{"formula": "triclinic Al2Fe2Si3", "sg": "P1", "xc": "r2SCAN", "calculated min. direct gap [eV]": 0.41}
{"formula": "trigonal MoSnN", "sg": "P321", "xc": "r2SCAN+rVV10", "atomic volume [Å³ per atom]": 19.4}
{"formula": "hexagonal molybdenum(IV) sulfide", "sg": "P6_3/mmc", "xc": "r2SCAN+D4", "heat of formation [eV/atom]": -0.98, "experimental value": "formation enthalpy -271.8 kJ/mol (molybdenite, 298.15 K)"}
{"formula": "tetragonal LiBC2O6", "sg": "I-42d", "case": "(114) face", "xc": "r2SCAN", "surface energy γ [J m-2]": 0.03}
{"formula": "orthorhombic IrSn2O6", "sg": "Pnnm", "xc": "r2SCAN+rVV10", "remark": "the magnetic order is undecided", "maximum magnetic moment on an individual atom [μB]": 0.45, "magnetization [T]": 0.11, "abs((N_↑ − N_↓)/(N_↑ + N_↓)) at E_F [%]": 90, "FM stabilisation energy against the most favourable competing order [meV per magnetic atom]": 0.0}
{"formula": "monoclinic Cu4Ru2Si", "sg": "Cm", "xc": "r2SCAN", "density ρ [g/cm3]": 9.47, "formation energy ΔE_cp relative to the most competing phases [meV per atom]": 51, "total DOS at the Fermi energy [per eV per atom]": 0.34}
{"formula": "Bi2MoO5", "sg": "Pc", "xc": "r2SCAN+rVV10", "density ρ [g/cm3]": 8.12, "formation energy ΔE_cp relative to the most competing phases [meV per atom]": 62, "cohesive energy E_c [eV/atom]": 4.83, "total DOS at the Fermi energy [per eV per atom]": 0.03}
{"formula": "rhombohedral NiCo3U4", "sg": "R3m", "xc": "derived from the RPA on the volume (on r2SCAN's orbitals)", "density (RPA) [g/cm3]": 16.69}
{"formula": "MnWSiS6", "sg": "P-1", "xc": "r2SCAN+rVV10", "density ρ [g/cm3]": 3.86, "formation energy ΔE_cp relative to the most competing phases [meV per atom]": 118, "cohesive energy E_c [eV/atom]": 4.61}
{"formula": "trigonal IrBi2Te5", "sg": "P-3m1", "xc": "r2SCAN+rVV10", "density ρ [g/cm3]": 8.48, "formation energy ΔE_cp relative to the most competing phases [meV per atom]": 66, "cohesive energy E_c [eV/atom]": 3.38, "total DOS at the Fermi energy [per eV per atom]": 0.18}
{"formula": "CdGaBiSe", "sg": "P63mc", "xc": "r2SCAN+D4", "shear elastic modulus [GPa]": 20, "Young's modulus of elasticity [GPa]": 53}
{"formula": "monoclinic FeLi3O4", "sg": "P2/c", "xc": "r2SCAN+U", "heat of formation [eV/atom]": -1.81}
{"formula": "tetragonal magnesium aluminum oxide", "sg": "I-4", "xc": "r2SCAN", "heat of formation [eV/atom]": -3.10, "experimental value": "MgAl2O4 (spinel, Fd-3m): formation enthalpy -552.6 kcal/mol (298.15 K, equilibrium)"}
{"formula": "tetragonal zinc metal", "sg": "I4/mmm", "xc": "r2SCAN+rVV10", "heat of formation [eV/atom]": 0.03}
{"formula": "monoclinic Cu2Fe4Ca3As6", "sg": "C2/m", "xc": "r2SCAN", "magnetization M [μB per atom]": 0.00}
{"formula": "monoclinic Al3CuO6", "sg": "Pc", "xc": "r2SCAN", "calculated band gap [eV]": 0.19}
{"formula": "monoclinic GaCoBi2O6", "sg": "P2_1/m", "case": "without spin polarization", "xc": "r2SCAN+U+rVV10", "atomic volume [Å³ per atom]": 12.7}
{"formula": "C15 Ni2La", "sg": "Fd-3m", "xc": "r2SCAN", "atomic volume [Å³ per atom]": 16.3, "experimental value": "volume 15.86 Å³/atom (diffraction)"}
{"formula": "BiNiO3", "sg": "R3", "xc": "HSE06", "calculated min. direct gap [eV]": 1.56, "density ρ [g/cm3]": 9.14, "formation energy ΔE_cp relative to the most competing phases [meV per atom]": 135}
{"formula": "CsCl-type IrGa", "sg": "Pm-3m", "xc": "r2SCAN", "heat of formation [eV/atom]": -0.43, "experimental value": "formation enthalpy -86.6 kJ/mol (298 K, direct synthesis calorimetry)"}
{"formula": "hexagonal Rh5Co3", "sg": "P-6m2", "xc": "r2SCAN", "magnetization M [μB per atom]": 0.38}
{"formula": "orthorhombic CaGe2Bi2", "sg": "Pbcm", "xc": "r2SCAN", "magnetization M [μB per atom]": 0.00}
{"formula": "cubic Ga2CuCo3Ti2", "sg": "Pn-3m", "xc": "r2SCAN", "shear elastic modulus [GPa]": 86, "Young's modulus of elasticity [GPa]": 220}
{"formula": "hexagonal Ni6Li20N9", "sg": "P-62m", "case": "double counting: fixed, bands: r2scan, kelvin: 600", "xc": "r2SCAN+DMFT at 600 K with a fixed double counting", "smaller of the magnetic-ion shares of the valence and conduction band edge states in DMFT, taken as 0 when no gap exists or a wide band sets it [%]": 0.00}
{"formula": "takedaite (tricalcium diborate)", "xc": "r2SCAN", "density ρ [g/cm3]": 3.13, "formation energy ΔE_cp relative to the most competing phases [meV per atom]": -52, "cohesive energy E_c [eV/atom]": 6.39, "experimental value": "density 3.1 g/cm³"}
{"formula": "orthorhombic yttrium orthochromite", "xc": "r2SCAN+U", "shear elastic modulus [GPa]": 106, "Young's modulus of elasticity [GPa]": 272}
{"formula": "SiP2ON4", "sg": "P-3", "case": "no spin", "xc": "r2SCAN+rVV10", "atomic volume [Å³ per atom]": 11.2}
{"formula": "ScZn2", "sg": "P63/mmc", "case": "(11-22) surface", "xc": "r2SCAN", "workfunction [eV]": 3.83}
{"formula": "FeB", "sg": "Cmcm", "xc": "PBEsol", "remark": "the magnetic order is undecided", "magnetization M [μB per atom]": 0.56, "experimental value": "FeB (FeB type, Pnma): saturation moment per atom 0.56 μB (bulk magnetic measurements)"}
{"formula": "wolframite-type magnesium molybdate", "sg": "P2/c", "xc": "HSE06", "calculated band gap [eV]": 3.95, "experimental value": "MgMoO4 (C2/m): optical gap 4.97 eV (the energy at which the edge's Urbach tails converge, from 100 to 500 K, by optical absorption, on a single crystal)"}
{"formula": "orthorhombic NiZrSi", "sg": "Pnma", "xc": "r2SCAN", "density ρ [g/cm3]": 6.63, "formation energy ΔE_cp relative to the most competing phases [meV per atom]": -36, "cohesive energy E_c [eV/atom]": 5.94, "total DOS at the Fermi energy [per eV per atom]": 0.16}
{"formula": "TiW2O6", "sg": "P42/mnm", "xc": "r2SCAN+U", "maximum magnetic moment on an individual atom [μB]": 0.92, "magnetization [T]": 0.00, "FM stabilisation energy against the most favourable competing order [meV per magnetic atom]": -46}